## SnSi3O8 [C2/m], -3% biaxial strain in the (010) plane
r2SCAN results
hole mass (harmonic mean over directions): 1.273 m_e
mean in-plane stress, positive in tension: -17.20 GPa

## orthorhombic Al7 Ni1 [Cmmm, #65]
EAM (force field) results
shear modulus (Hill average): 31.92 GPa
Young's modulus (Hill average): 85.44 GPa

## orthorhombic Al2 As3 Ga2 Sb1 [Fmm2, #42], applied [001]–[010] shear of +1.8%
WC results
calculated band gap: 0.64 eV

## triclinic B2 Fe2 O5 [P-1, #2]
r2SCAN results
net moment: 0.45 μB/atom

## rhombohedral Ba1 Mn2 O8 V2 [R-3, #148]
PBE+U results
energy of formation: -2.55 eV/atom

## orthorhombic Ga1 O4 P1 [C2221, #20]
LDA results
calculated band gap: 4.36 eV
measured: Ga1 O4 P1 (P3121): band gap = 7.1 eV

## Na2Mn2AsBi [P4mm]
MACE-MPA-0 (machine-learned potential) results
shear modulus (Hill average): 15.95 GPa
Young's modulus (Hill average): 39.59 GPa
elastic constant C11: 51.77 GPa
elastic constant C12: 4.97 GPa
elastic constant C13: 19.83 GPa
elastic constant C33: 36.40 GPa

## zinc-blende SiGe [F-43m], +2.4% biaxial strain in the (110) plane, other dimensions held
PBE results
energy relative to the unstrained cell: 14.24 meV/atom
mean in-plane stress, positive in tension: 4.082 GPa

## monoclinic O2 Si1 [C2/c, #15], +1.6% [001] uniaxial strain, lateral dimensions fixed
PW91 results
remark: doubtful
hole mass (harmonic mean over directions): 2.381 m_e

## monoclinic As1 In4 P3 [Pm, #6]
PBEsol results
shear modulus (Hill average): 30.35 GPa
Young's modulus (Hill average): 78.55 GPa
Poisson's ratio (Hill average): 0.294
Vickers hardness (empirical estimate): 4.582 GPa
longitudinal speed of sound in a polycrystal: 4.565 km/s

## orthorhombic Fe2 Mn1 Ni3 [Pmmm, #47], (100) biaxial strain, ε = +0.75%
MEAM (force field) results
energy relative to the unstrained cell: 1.303 meV/atom
mean in-plane stress, positive in tension: 2.382 GPa

## orthorhombic O4 Si1 Ti1 [Cmmm, #65]
SCAN results
transverse speed of sound in a polycrystal: 5.942 km/s
elastic Debye temperature: 942.9 K

## hexagonal Mo1 Te8 W3 [P-6m2, #187]
LDA results
calculated band gap: 0.70 eV

## monoclinic Ag1 Au1 B4 C4 [P2/m, #10]
PBE results
calculated band gap: 0.00 eV

## tetragonal Al8 Fe4 Lu1 [I4/mmm, #139], P = 4 GPa
TPSS results
calculated band gap: 0.00 eV

## rhombohedral Al1 As1 B1 N1 [R3m, #160]
HSE06@PBE results
calculated smallest direct gap: 1.400 eV

## GeSi2O6 [C2], +2.4% uniaxial strain along [100], other dimensions held
LDA results
calculated band gap: 4.35 eV

## Au2NiIn [Pmmm]
PBEsol results
density of states within about 0.2 eV of the Fermi level: 0.581 states/eV per atom
mean Fermi velocity: 5.009 10⁵ m/s

## tetragonal Fe2 Ni5 Pt1 [P4/mmm, #123], uniaxial strain ∥ [001]: +1%
PET-OMat-S (machine-learned potential) results
energy relative to the unstrained cell: 0.531 meV/atom
uniaxial stress, positive in tension: 1.485 GPa

## orthorhombic La1 Nb1 O4 [Cmmm, #65]
WC results
calculated band gap: 1.90 eV
measured: La1 Nb1 O4 (monoclinic fergusonite, C2/c): band gap = 4.35 eV (powder, UV-vis diffuse reflectance)

## hexagonal Ga1 In1 O6 Y2 [P-6m2, #187]
PBE results
hole mass (harmonic mean over directions): 1.216 m_e

## SnSiS2Se2 [C2]
PBE results
calculated smallest direct gap: 1.729 eV

## triclinic Cd1 Ni5 O8 [P1, #1]
r2SCAN results
largest spin moment on one atom: 1.670 μB

## TmP [Fm-3m]
PBEsol results
remark: doubtful: the cells may be in different spin or electronic states, so their differences needn't come from the stated change
net moment: 0.81 μB/atom

## orthorhombic Co1 Fe1 [Amm2, #38], (100) biaxial strain, ε = -1.2%
PBEsol results
lattice constant a: 3.994 Å
lattice constant b: 2.752 Å
lattice constant c: 11.70 Å
density: 8.890 g/cm³
mean distance to the nearest neighbour: 2.376 Å
shortest distance from Co to its first shell of neighbours: 2.370 Å
measured: unstrained Co1 Fe1 (phase not stated): density = 8031 kg/m³, or 8.031 g/cm³

## tetragonal Al4 Ga1 P5 [I-4m2, #119]
HSE06 results
calculated band gap: 2.33 eV

## orthorhombic B1 In1 P1 Sb1 [Pmm2, #25]
PBEsol results
volume: 21.5 Å³/atom

## L10 NiPt [P4/mmm], no spin
r2SCAN results
energy relative to the ferromagnetic start: 134.4 meV per Ni atom

## MnFeNi2 [Imm2]
MACE-MPA-0 (machine-learned potential) results
volume: 11.6 Å³/atom

## monoclinic Mg3 O4 Sn1 [C2/m, #12]
PBE results
density: 4.469 g/cm³
mean distance to the nearest neighbour: 2.127 Å
lattice constant a: 10.37 Å
lattice constant b: 3.070 Å
lattice constant c: 6.031 Å
β of the conventional cell: 98.16 °

## orthorhombic Bi1 O2 Sb1 Te2 [Cmmm, #65], P = 6 GPa
PET-OMat-S (machine-learned potential) results
volume: 22.4 Å³/atom

## cubic Ba2 O6 Ru1 Sn1 [Fm-3m, #225]
PBEsol results
net moment: 0.21 μB/atom